According to PBE, D022 NbPd3 (-2.4% biaxial strain parallel to (100)) has a calculated electronic band gap of 0.00 eV.

At the HSE06 level, α-ytterbium dihydride (uniaxial strain ∥ [100]: +2%) (remark: 4f levels left out) shows a calculated electronic band gap of 4.01 eV.

According to PBEsol, BaSrGa4Te8 [C2, monoclinic] (remark: doubtful: the gap is so narrow that the bands may be crossed or inverted) has a calculated electronic band gap of 0.10 eV.

At the PBEsol level, TiSiO4 [Cmmm] shows a calculated electronic band gap of 1.09 eV.

At the HSE03 level, SbFeO2F2 [C2/c] (at 4 GPa) shows a calculated electronic band gap of 2.05 eV.

According to HSE06+D3(BJ)-ATM, Sc6AlN7 [C2/m, monoclinic] has a calculated electronic band gap of 1.20 eV.

At the PBE0 level, CaAuAs [P63/mmc] shows a calculated electronic band gap of 0.49 eV.

At the HSE06@PBE level, YAlB2N4 [P3m1, trigonal] shows a calculated electronic band gap of 2.05 eV.

According to PBEsol, Hf2Si3C3Sn2 [R3m, rhombohedral] has a calculated electronic band gap of 0.00 eV.

At the PBE level, B2 AlRu [Pm-3m] (-3% uniaxial strain along [111]) shows a calculated electronic band gap of 0.00 eV. Experimentally, unstrained AlRu (Pm-3m) has a band gap of 0 eV (metallic, no gap).

At the WC level, Bi7AsTe4 [P3m1] (on the lattice of Bi7AsSe4) shows a calculated electronic band gap of 0.00 eV.

At the HSEsol level, AgSbF2Br2 [Pmn2_1, orthorhombic] shows a calculated electronic band gap of 3.05 eV.

According to HSE06@PBE, Tl2LiInCl6 [P-3m1, trigonal] (uniaxial strain ∥ [0001]: -2%) has a calculated electronic band gap of 4.83 eV.

According to HSE06@PBE, ZnGeO2 [C2/m, monoclinic] (at 3 GPa) has a calculated electronic band gap of 2.51 eV.

According to r2SCAN, InAl2Sb3 [P3m1, trigonal] has a calculated electronic band gap of 0.86 eV.

According to GW (G₀W₀@LDA), Ga3PAs2 [P3m1] has a calculated electronic band gap of 0.89 eV.

At the HSE06@PBE level, CdZnSeTe [Pm, monoclinic] (+2% biaxial strain parallel to (001)) shows a calculated electronic band gap of 1.29 eV.

According to GW (G₀W₀@LDA), lead(II) telluride (PbTe) [P6_3/mmc, hexagonal] has a calculated electronic band gap of 1.33 eV. In experiments on PbTe (NaCl type, Fm-3m), the band gap is 0.29 eV (at L).

At the GW (G₀W₀@PBE) level, cubic perovskite barium titanium oxide (relaxed from Pmmm) shows a calculated electronic band gap of 3.03 eV. In experiments on it, the band gap is 3.41 eV (thermal gap from high-temperature equilibrium conductivity (above 600 C), conductivity minimum vs PO2).

At the HSE06+D3(BJ) level, GeSi3O8 [P3] (-0.8% uniaxial strain along [0001]) shows a calculated electronic band gap of 6.62 eV.

According to HSE06@PBE, Cd2ZnSe3 [I-4m2, tetragonal] (+1% biaxial strain parallel to (001)) has a calculated electronic band gap of 1.53 eV. As measured, unstrained Cd2ZnSe3 (alloy, P63mc) has a band gap of 1.99 eV (295 K, photoluminescence).

According to HSE06@PBE, AlPS4 [I222] has a calculated electronic band gap of 3.38 eV.

According to HSE06@PBE, β-germanium(IV) nitride has a calculated electronic band gap of 3.14 eV.

According to r2SCAN0, ferroelectric orthorhombic zirconium oxide (uniaxial strain ∥ [001]: +1.6%) has a calculated electronic band gap of 6.55 eV. When unstrained ZrO2 (P21/c) is measured, the band gap is 5.5 eV.